Q: What does rev-vdW-DF2 give for trigonal Sn₂Si₄C₃Ge₃ (space group P3m1) (under 1 GPa pressure)?
A: The volume per atom is 16 Å³/atom.

Task: estimate the SCAN result for CsCl-type CsBr (under 1 GPa pressure).
Answer: volume per atom 38 Å³/atom

Q: What does r2SCAN give for hexagonal perovskite NiRbCl₃ ((0001) biaxial strain, ε = -2.25%)?
A: The volume per atom is 24 Å³/atom.
When unstrained NiRbCl3 (P63/mmc) is measured, the volume is 24.74 Å³/atom (diffraction).

Task: estimate the PBEsol result for orthorhombic AlIn₂As₂Sb (space group Imm2) (ε_[001] = -3%, uniaxial).
Answer: volume per atom 28 Å³/atom

Task: estimate the r²SCAN+D3(BJ) result for chlorargyrite (AgCl).
Answer: volume per atom 21 Å³/atom
As measured, it has a volume of 21.33 Å³/atom (diffraction).

Q: What does PET-OMat-S (machine-learned potential) give for orthorhombic SnSi₂Ge₃ (space group C222) ((001) biaxial strain, ε = +2%)?
A: The volume per atom is 25 Å³/atom.

Q: What does optB88-vdW give for orthorhombic Ga₂AlN₃ (space group Fmm2)?
A: The volume per atom is 13 Å³/atom.

Task: estimate the SevenNet-0+D3(BJ) (machine-learned potential) result for hexagonal TiO₂ (space group P6₂22) (under 6 GPa pressure).
Answer: volume per atom 18 Å³/atom
In experiments on TiO2 (P42/mnm) at ambient pressure, the volume is 10.40 Å³/atom (diffraction).

Task: estimate the EAM (force field) result for hcp Re (ε_[11̄00] = +0.8%, uniaxial).
Answer: volume per atom 15 Å³/atom
Measurements on unstrained Re (P63/mmc) find a volume of 14.71 Å³/atom (diffraction).

Q: What does PBE give for rhombohedral ordered ZnS₀.₈Se₀.₂ (space group R3m) (ε_[112̄0] = -0.75%, uniaxial)?
A: The volume per atom is 21 Å³/atom.

Task: estimate the PBE result for orthorhombic PtRu₃ (space group Imm2) ((001) biaxial strain, ε = +0.75%).
Answer: volume per atom 14 Å³/atom

Q: What does MACE-MPA-0 (machine-learned potential) give for Mo2Pt (space group R32)?
A: The volume per atom is 15 Å³/atom.

Task: estimate the rSCAN result for monoclinic wolframite NbScO₄ ((001) biaxial strain, ε = -1%).
Answer: volume per atom 12 Å³/atom

Q: What does PBE+D3(BJ) give for hexagonal AlBaGe (space group P6̄m2)?
A: The volume per atom is 28 Å³/atom.

Task: estimate the LAK result for tetragonal PdMn (space group P4/mmm) (remark: doubtful: it relaxed to a cell whose proportions differ from the given one's by over 8%).
Answer: volume per atom 16 Å³/atom
As measured, it has a volume of 14.84 Å³/atom (diffraction).

Task: estimate the SevenNet-l3i5 (machine-learned potential) result for rhombohedral Sb (under 1 GPa pressure).
Answer: volume per atom 31 Å³/atom
Measurements on Sb (R-3m) at ambient pressure find a volume of 30.21 Å³/atom (299 K, diffraction).

Q: What does PET-MAD-S 1.6+D3(BJ) (machine-learned potential) give for rhombohedral LuNaS₂ (space group R3̄m) (ε_[11̄00] = +4.5%, uniaxial)?
A: The volume per atom is 22 Å³/atom.
Experiment gives unstrained LuNaS2 (R-3m) a volume of 21.69 Å³/atom (300 K, diffraction).

Q: What does PBEsol give for hexagonal InAu₂ (space group P6₃/mmc)?
A: The volume per atom is 19 Å³/atom.

Q: What does PET-OMat-S (machine-learned potential) give for cubic HfSiO₄ (space group F4̄3m)?
A: The volume per atom is 23 Å³/atom.
In the lab, HfSiO4 (I41/amd) shows a volume of 10.73 Å³/atom (diffraction).

Task: estimate the PET-OMat-S (machine-learned potential) result for hexagonal ZrSi (space group P6₃/mmc) ((0001) biaxial strain, ε = -1.6%).
Answer: volume per atom 20 Å³/atom
When unstrained ZrSi (Cmcm) is measured, the volume is 17.49 Å³/atom (diffraction).

Task: estimate the PET-OMat-S (machine-learned potential) result for trigonal Ti₂CN (space group P3m1).
Answer: volume per atom 10 Å³/atom

Task: estimate the EAM (force field) result for NiCuAl3 (space group P-3m1).
Answer: volume per atom 16 Å³/atom

Task: estimate the PET-OMat-S (machine-learned potential) result for Mg3B2O6 (space group Pnnm) (-3% biaxial strain in the (010) plane).
Answer: volume per atom 9 Å³/atom
In experiments on unstrained Mg3B2O6 (Pnnm), the volume is 9.29 Å³/atom (diffraction).

Task: estimate the EAM (force field) result for trigonal AlAg₂Co (space group P3m1) (under 5 GPa pressure).
Answer: volume per atom 15 Å³/atom